Calculated properties

hybrid DFT (HSE06) predicts that cubic Sr4 Zn1 [Pm-3m, No. 221] has a mean atomic volume of 51.4 Å3/atom.

DFT-LDA predicts that tetragonal Ag1 N1 Ti2 Zr1 [P4/mmm, No. 123] (-1% uniaxial strain along [110]) has a mean atomic volume of 14.6 Å3/atom.

DFT-LDA gives trigonal Ca1 Mg2 Sb2 [P-3m1, No. 164] a mean atomic volume of 26.8 Å3/atom. Experiment gives it a volume of 28.51 Å³/atom (diffraction).

Stillinger-Weber (force field) predicts that wurtzite CdS [P63mc] (-2% uniaxial strain along [11-20]) has a mean atomic volume of 24.5 Å3/atom. As measured, unstrained CdS (P63mc) has a volume of 25.12 Å³/atom (diffraction).

DFT (r2SCAN) gives cubic Au4 Ge3 Sc4 Sn1 [P-43m, No. 215] a mean atomic volume of 20.8 Å3/atom.

SevenNet-l3i5 (machine-learned potential) gives Ga2TaAsO8 [Cmmm] a mean atomic volume of 10.7 Å3/atom.

PET-MAD-S 1.6+D3(BJ) (machine-learned potential) predicts that cubic Al1 F6 Y1 [Fm-3m, No. 225] has a mean atomic volume of 15.7 Å3/atom.

r²SCAN+SOC predicts that orthorhombic S1 Se2 Zn3 [Imm2, No. 44] has a mean atomic volume of 21.6 Å3/atom.

PET-OMat-S (machine-learned potential) predicts that tetragonal Hf1 In6 Sc4 Ti1 [I4/mmm, No. 139] (+2.25% biaxial strain in the (001) plane) has a mean atomic volume of 22.2 Å3/atom.

SCAN+rVV10 gives trigonal Ba2 Ca1 Te3 [P-3m1, No. 164] a mean atomic volume of 39.4 Å3/atom.

DFT (PBEsol) predicts that SnHgS2 [C2] has a mean atomic volume of 23.7 Å3/atom.

SevenNet-0 (machine-learned potential) gives BaCaBiTaO6 [Cm] a mean atomic volume of 15.3 Å3/atom.

SOGGA predicts that BaCaF2 [R-3m] has a mean atomic volume of 25.4 Å3/atom.

DFT (r2SCAN) gives cubic C1 Hf3 Ta1 [Pm-3m, No. 221] a mean atomic volume of 18.1 Å3/atom.

HSE12s predicts that monoclinic Ni1 V1 [P21/m, No. 11] (+0.8% uniaxial strain along [010]) has a mean atomic volume of 11.5 Å3/atom.

PET-MAD-S 1.6 (machine-learned potential) gives tetragonal Ag1 Cd1 Ge1 Na1 Se4 [I-4, No. 82] (+1% uniaxial strain along [100]) a mean atomic volume of 27.3 Å3/atom.

GAM gives trigonal Pt2 Sr1 Zn2 Zr1 [P-3m1, No. 164] a mean atomic volume of 21.6 Å3/atom.

DFT (r2SCAN) predicts that cubic Ge1 Hf1 Li1 Rh1 [F-43m, No. 216] has a mean atomic volume of 14.8 Å3/atom.

DFT (PBEsol) predicts that trigonal K2 O3 S1 [P-3m1, No. 164] has a mean atomic volume of 17.7 Å3/atom.

DFT (r2SCAN) predicts that LaAgOS [P4/nmm] has a mean atomic volume of 18.8 Å3/atom. Experiment gives it a volume of 18.74 Å³/atom (diffraction).

DFT (r2SCAN) predicts that rhombohedral Ge1 Mg1 Se2 [R-3m, No. 166] has a mean atomic volume of 21.7 Å3/atom.

PET-OMat-S (machine-learned potential) gives rhombohedral Al1 Co1 F6 [R-3, No. 148] a mean atomic volume of 11.9 Å3/atom.

DFT (r2SCAN) predicts that orthorhombic Mo [Ibam, No. 72] has a mean atomic volume of 15.9 Å3/atom. When Mo (Im-3m) is measured, the volume is 15.57 Å³/atom (diffraction).

MACE-MPA-0 (machine-learned potential) predicts that tetragonal Al1 Ga1 K2 O4 [I-4, No. 82] has a mean atomic volume of 15.5 Å3/atom.

DFT (PBEsol) gives trigonal C1 Ge1 Si1 [P3m1, No. 156] a mean atomic volume of 13.8 Å3/atom.

hybrid DFT (HSE06) gives cubic Au3 Si1 [Pm-3m, No. 221] a mean atomic volume of 17.0 Å3/atom.

DFT (r2SCAN) predicts that monoclinic Se3 Sr1 [Pc, No. 7] has a mean atomic volume of 29.1 Å3/atom.

BLYP predicts that Lu2NiZn [Fm-3m] has a mean atomic volume of 20.4 Å3/atom.

SevenNet-0 (machine-learned potential) predicts that GeS2 [P41212] has a mean atomic volume of 25.0 Å3/atom. Experimentally, GeS2 (I-42d) has a volume of 22.88 Å³/atom (diffraction).

HSE06+D3(BJ) predicts that MgTaI4 [R-3m] has a mean atomic volume of 28.6 Å3/atom.

PET-OMAD-S (machine-learned potential) predicts that In2NAs [R3m] has a mean atomic volume of 21.3 Å3/atom.

DFT (PBEsol) gives monoclinic Ge1 Pb5 Sn2 [Pm, No. 6] a mean atomic volume of 37.2 Å3/atom.